Computed values

Formula & Space group & Case & Functional & Remark & Result & expt. \\
\hline
copper aluminum selenide (Cu2AlSe2) & I4/mmm & using the Cu2TlSe2 cell parameters & BLYP & - & electronic DOS in a window of about ±0.2 eV centered on the Fermi energy 0.655 states/eV per atom & - \\
Ti-Cu compound TiCu & Amm2 & ε_[100] = -2%, uniaxial & GGA-PBE & - & electronic DOS in a window of about ±0.2 eV centered on the Fermi energy 1.051 states/eV per atom; ΔE vs. the undeformed cell 2.192 meV/atom; tension-positive uniaxial stress -2.274 GPa & - \\
In2Ti4CO & P-3m1 & (0001)-plane biaxial strain: -1% & GGA-PBEsol & - & electronic DOS in a window of about ±0.2 eV centered on the Fermi energy 0.525 states/eV per atom; ΔE vs. the undeformed cell 2.530 meV/atom; mean in-plane stress (negative in compression) -2.684 GPa & - \\
copper tin oxide (CuSnO2) & P4mm & external pressure of 2 GPa & DFT-LDA & - & electronic DOS in a window of about ±0.2 eV centered on the Fermi energy 0.433 states/eV per atom; avg. Fermi velocity v_F 3.530 10⁵ m/s & - \\
iron nickel boride (FeNi3B2) & Fmm2 & (100)-plane biaxial strain: -0.75% & GGA-PBE & - & electronic DOS in a window of about ±0.2 eV centered on the Fermi energy 0.800 states/eV per atom; near-E_F spin polarization -29.39 %; largest single-site spin moment (m_max) 1.824 μ_B; ΔE vs. the undeformed cell 1.295 meV/atom; mean in-plane stress (negative in compression) -3.130 GPa & - \\
Pt3CoGe2Si2 & Pm & - & GGA-PBEsol & - & electronic DOS in a window of about ±0.2 eV centered on the Fermi energy 0.293 states/eV per atom & - \\
yttrium molybdenum selenide (YMoSe3) & P3m1 & (0001)-plane biaxial strain: +3.6%, cell clamped out of plane & r2SCAN meta-GGA & - & electronic DOS in a window of about ±0.2 eV centered on the Fermi energy 0.333 states/eV per atom; near-E_F spin polarization -12.67 %; largest single-site spin moment (m_max) 1.947 μ_B & - \\
Y-Ag-Au-Mg compound Y3Ag2AuMg3 & Amm2 & - & r2SCAN+rVV10 & - & electronic DOS in a window of about ±0.2 eV centered on the Fermi energy 0.878 states/eV per atom & - \\
GaAlBi2 & P3m1 & +2% biaxial strain in the (0001) plane & GGA-PBEsol & doubtful & electronic DOS in a window of about ±0.2 eV centered on the Fermi energy 0.055 states/eV per atom & - \\
B2 AlPd & Pm-3m & - & PBE+SOC & - & electronic DOS in a window of about ±0.2 eV centered on the Fermi energy 0.317 states/eV per atom & - \\
Zn3SeTe2 & P-3m1 & - & GGA-PBEsol & - & electronic DOS in a window of about ±0.2 eV centered on the Fermi energy 0.402 states/eV per atom & - \\
Fe-Ni compound Fe2Ni5 & R-3m & (11-20)-plane biaxial strain: +0.75% & r2SCAN meta-GGA & - & electronic DOS in a window of about ±0.2 eV centered on the Fermi energy 0.938 states/eV per atom; near-E_F spin polarization -70.62 %; largest single-site spin moment (m_max) 2.801 μ_B & - \\
SnFeH2 & Cmmm & on the lattice of TiFeH2 & GGA-PBEsol & doubtful & electronic DOS in a window of about ±0.2 eV centered on the Fermi energy 0.348 states/eV per atom & - \\
rocksalt NdS & - & - & PBE+U & - & electronic DOS in a window of about ±0.2 eV centered on the Fermi energy 0.551 states/eV per atom; avg. Fermi velocity v_F 6.874 10⁵ m/s; near-E_F spin polarization 28.21 %; largest single-site spin moment (m_max) 3.041 μ_B & - \\
Ge-IV & - & - & GGA-PBE & - & electronic DOS in a window of about ±0.2 eV centered on the Fermi energy 0.206 states/eV per atom & - \\
tin germanide (SnGe9) & Imm2 & external pressure of 6 GPa & PBE+D3 & - & electronic DOS in a window of about ±0.2 eV centered on the Fermi energy 0.016 states/eV per atom & - \\
hexagonal Ni2Si & - & external pressure of 6 GPa & DFT-LDA & - & electronic DOS in a window of about ±0.2 eV centered on the Fermi energy 0.529 states/eV per atom & - \\
potassium manganese cobalt fluoride (K2MnCoF6) & P4/mmm & ε_[100] = +2.4%, uniaxial & r2SCAN meta-GGA & not the ground state & electronic DOS in a window of about ±0.2 eV centered on the Fermi energy 0.117 states/eV per atom; near-E_F spin polarization -37.39 %; largest single-site spin moment (m_max) 4.109 μ_B & - \\
calcium gallium nitride (CaGaN) & P4/nmm & - & GGA-PBEsol & - & electronic DOS in a window of about ±0.2 eV centered on the Fermi energy 0.146 states/eV per atom & - \\
Ti-Pt-Cu-Al compound TiPtCuAl3 & Amm2 & external pressure of 1.5 GPa & GGA-PBEsol & - & electronic DOS in a window of about ±0.2 eV centered on the Fermi energy 0.463 states/eV per atom & - \\
GeTaCSn & Pmm2 & at 5 GPa & GGA-PBE & - & electronic DOS in a window of about ±0.2 eV centered on the Fermi energy 0.505 states/eV per atom & - \\
niobium zirconium vanadium silicide (NbZrV2Si4) & Pmm2 & - & SCAN & - & electronic DOS in a window of about ±0.2 eV centered on the Fermi energy 0.595 states/eV per atom & - \\
Sc-Zn-Pb compound Sc2ZnPb & P4/mmm & ε_[100] = +4.5%, uniaxial & GGA-PBEsol & - & electronic DOS in a window of about ±0.2 eV centered on the Fermi energy 0.692 states/eV per atom; avg. Fermi velocity v_F 3.009 10⁵ m/s; ΔE vs. the undeformed cell 0.621 meV/atom; tension-positive uniaxial stress -0.353 GPa & - \\
Mn-Fe-Pt compound MnFePt6 & P4/mmm & (001)-plane biaxial strain: +1% & GGA-PBE & - & electronic DOS in a window of about ±0.2 eV centered on the Fermi energy 0.838 states/eV per atom; near-E_F spin polarization 2.57 %; largest single-site spin moment (m_max) 3.834 μ_B; ΔE vs. the undeformed cell 2.490 meV/atom; mean in-plane stress (negative in compression) 2.632 GPa & - \\
tungsten selenide (WSe3) & P4/nmm & - & rev-vdW-DF2 & doubtful & electronic DOS in a window of about ±0.2 eV centered on the Fermi energy 0.328 states/eV per atom & - \\
TiSnTaS6 & P3m1 & +2% biaxial strain in the (0001) plane, other dimensions held & DFT-LDA & - & electronic DOS in a window of about ±0.2 eV centered on the Fermi energy 0.317 states/eV per atom & - \\
Cu & Fm-3m & - & GGA-PBEsol & - & electronic DOS in a window of about ±0.2 eV centered on the Fermi energy 0.296 states/eV per atom; avg. Fermi velocity v_F 10.99 10⁵ m/s; modulus of rigidity (Hill average) 58.81 GPa; Young's modulus E in the Hill approximation 157.7 GPa; elastic stiffness coefficient c11 205.5 GPa; elastic stiffness coefficient c12 145.5 GPa & shear modulus = 46 GPa (298 K, annealed), Young's modulus = 129.8 GPa (fcc), C11 = 168.3 GPa (fcc), C12 = 121.4 GPa (cubic, single crystal, 298 K) \\
V-Mn-Zn compound VMnZn6 & P4/mmm & (001)-plane biaxial strain: -2.4% & GGA-PBEsol & doubtful & electronic DOS in a window of about ±0.2 eV centered on the Fermi energy 0.423 states/eV per atom; near-E_F spin polarization 5.02 %; largest single-site spin moment (m_max) 2.253 μ_B; ΔE vs. the undeformed cell 10.10 meV/atom; mean in-plane stress (negative in compression) -5.001 GPa & - \\
hcp Hf & - & - & DFT-LDA & - & electronic DOS in a window of about ±0.2 eV centered on the Fermi energy 0.790 states/eV per atom; polarization-averaged intraband plasma energy 4.381 eV; free-carrier plasma energy in the ab plane 4.278 eV; Drude ħω_p (c-axis component) 4.580 eV; product of resistivity and electron mean free path, averaged over directions 13.20 10⁻¹⁶ Ω m²; in-plane ρλ product 14.83 10⁻¹⁶ Ω m² & - \\
cubic perovskite RuSrO3 & - & - & GGA-PBEsol & not the ground state & electronic DOS in a window of about ±0.2 eV centered on the Fermi energy 0.557 states/eV per atom; near-E_F spin polarization 6.96 %; largest single-site spin moment (m_max) 1.067 μ_B & RuSrO3 (Pnma): ordered moment = 1.4 μB (for Ru, neutron powder diffraction) \\
B20 MnSi & P213 & ε_[110] = +2.4%, uniaxial & GGA-PBEsol & - & electronic DOS in a window of about ±0.2 eV centered on the Fermi energy 0.675 states/eV per atom; near-E_F spin polarization -41.61 %; largest single-site spin moment (m_max) 1.014 μ_B; ΔE vs. the undeformed cell 7.051 meV/atom; tension-positive uniaxial stress 8.447 GPa & unstrained MnSi (cubic B20, P213): ordered moment = 0.4 μB (for Mn, helimagnetic ordered state) \\
TiMo & Cmmm & +1% uniaxial strain along [010], other dimensions held & DFT-LDA & - & electronic DOS in a window of about ±0.2 eV centered on the Fermi energy 1.091 states/eV per atom; avg. Fermi velocity v_F 4.816 10⁵ m/s; ΔE vs. the undeformed cell 1.075 meV/atom; tension-positive uniaxial stress 2.803 GPa & - \\